DFT results

CsNdZnTe3 (space group Cmcm); hybrid DFT (HSE06) (remark: 4f levels left out); calculated band gap 2.0 eV
monoclinic ErLiCl4 (space group P2/c, #13); a model fitted to full electron-phonon transport (PBEsol, on bands fitted to HSE06's); maximum n-type power factor (direction-averaged, from a model fitted to full matrix elements) 1.7 μW/(cm K²)
tetragonal Ta2Ge (space group I4/mcm, #140); r²SCAN+rVV10; D_calc 14.49 g/cc; formation energy ΔE_cp relative to the most competing phases 58 meV per atom; E_coh 7.27 eV atom⁻¹; density of states at the Fermi energy 0.58 per eV per atom
BeZnSi2P4 (space group I-42m); DFT (r2SCAN); formation energy from the elements -0.4 eV atom⁻¹
rhombohedral CrHo3O6 (space group R-3, #148); DFT (r2SCAN) (remark: without scattering by spins); lattice thermal conductivity along the a axis at 300 K from the Boltzmann transport equation with r2SCAN 13.81 W/(m K); lattice contribution to the thermal conductivity along b at 300 K (Boltzmann transport, r2SCAN meta-GGA) 13.81 W/(m K); r2SCAN BTE lattice thermal conductivity along c at 300 K 11.12 W/(m K); r2SCAN-BTE orientationally averaged lattice thermal conductivity at 300 K in the isotopically pure limit 12.92 W/(m K); lattice thermal conductivity along the most conductive direction at 300 K (BTE, r2SCAN) 13.81 W/(m K)
NdYI3 (space group C2/m); r²SCAN+rVV10; formation energy from the elements -1.3 eV atom⁻¹
monoclinic Ag5SbS4 (space group Cc, #9), (101) surface; r²SCAN+rVV10; surface energy 0.5 J m⁻²
La2ON (space group R-3m), wavelength: 633, thickness: 10; PBEsol, from the optical spectrum; plasma frequency of the Drude term 5.28 eV
hexagonal Ti5Si3C (space group P63/mcm, #193); DFT (r2SCAN); formation energy from the elements -0.9 eV atom⁻¹
trigonal MnMg3Te4 (space group P-3m1, #164); r²SCAN+rVV10; wavenumber of the strongest IR band 182 cm^-1; I_IR of the most intense line 1845 km/mol per formula unit; total IR intensity per unit volume 16.90 km/mol per Å³; relative contribution of the strongest band to the total infrared intensity 53 %; highest Γ-point phonon frequency without LO–TO splitting 303 cm^-1
rhombohedral Hg3Nd4 (space group R-3, #148); DFT (r2SCAN); D_calc 9.82 g/cc; formation energy ΔE_cp relative to the most competing phases 48 meV per atom; density of states at the Fermi energy 1.07 per eV per atom
monoclinic RhLa3Se2 (space group C2/m, #12); DFT (r2SCAN); volume per atom 28 A^3/atom
orthorhombic HfPbS3 (space group Pnma, #62); HSE06, with r²SCAN's spin-orbit correction; calculated photodiode band gap 1.68 eV
wurtzstannite ZnCu2SiSe4; a fit to the RPA's screening (on r²SCAN's bands); range-separation parameter 1.24 Å⁻¹
scheelite WCaO4; hybrid DFT (HSE06); volume per atom 13 A^3/atom; vs measured: volume = 13.04 Å³/atom (298 K, diffraction)
wurtzite CdSe (space group P63mc); DFT (r2SCAN); formation energy from the elements -0.8 eV atom⁻¹; vs measured: formation enthalpy = -141.9 kJ/mol (α, 298.15 K, from vapour pressure at 813-1013 K, Knudsen effusion)
SrHf3N4 (space group P63/mmc); DFT (r2SCAN); width of the transparency window above the lowest plasmon 0.42 eV; bandwidth of hyperbolic dispersion 0.15 eV; C* (CIE L*C*h) 70; lightness index L* 83; redness (a*) 6; b* 70
tetragonal AlZn2AgO4 (space group I-42m, #121), (112) surface; DFT (r2SCAN); surface energy 1.2 J m⁻²
Mn5Ga3 (space group P63/mcm); r²SCAN+DMFT at 600 K with a fixed double counting; visible light transmittance of a 10 nm metal film (DMFT) 26 %; paramagnetic gap from the DMFT optics calculation 0.0 eV; DMFT optical spectral weight below 0.5 eV relative to band theory 65 %; α_DMFT(λ = 5000 nm) 20.4 per μm; reflectivity at 5000 nm (DMFT) 78 %; α_sol (flat surface, DMFT) 46 %
VO2(B) (space group C2/m); DFT (r2SCAN); D_calc 4.07 g/cc; formation energy ΔE_cp relative to the most competing phases -12 meV per atom; E_coh 6.09 eV atom⁻¹; density of states at the Fermi energy 0.30 per eV per atom; vs measured: density = 4.05 g/cm³ (VO2(B)); VO2 (P21/c): cohesive energy = 5.96 eV per atom (heats of formation)
Gd3As2Te (space group C2/m); DFT (r2SCAN); maximum on-site magnetic moment 7.07 μB; saturation magnetic polarisation J_s 0.00 T; absolute value of the spin polarization at E_F 0.00 %; energy advantage of parallel spin alignment over the best alternative arrangement -12 meV per magnetic atom
InAsSe3 (space group Cmc21); r²SCAN with the gap of HSE06, with independent particles; maximum principal long-wavelength index of refraction 3.84; oscillator energy in the single-oscillator model of refractive index dispersion 3.3 eV
orthorhombic CdAg2SiS4 (space group Pmn21, #31); hybrid DFT (HSE06); calculated lowest direct bandgap 2.23 eV; vs measured: band gap = 2.56 eV (powder, diffuse reflectance)
hexagonal PbCaLi (space group P-6m2, #187), (10-11) surface; DFT (r2SCAN); surface energy 0.7 J m⁻²